How well do first-principles methods describe Na3Cu(NO3)(P2O7)·3H2O (P21/m)?

### Volume
| source | value | notes |
|---|---|---|
| r²SCAN+U | 10.79 Å³/atom | calculated |
| DFT (r2SCAN) | 10.78 Å³/atom | calculated |
| expt. | 10.88 Å³/atom | 150 K, diffraction |